Calculated properties

When a chlorine-for-oxygen substitution (ClO) (next to 1 Mo) in MoO₃ (space group Pnna, No. 52) (1 in 24) is calculated with DFT-HSE06, the calculated largest energy gap near the Fermi level is 2.433 eV and the calculated energy of the lowest unoccupied state relative to the highest occupied state is 0.000 eV. Experiment gives undoped MoO3 (orthorhombic alpha-MoO3, Pnma) a band gap of 3.2 eV.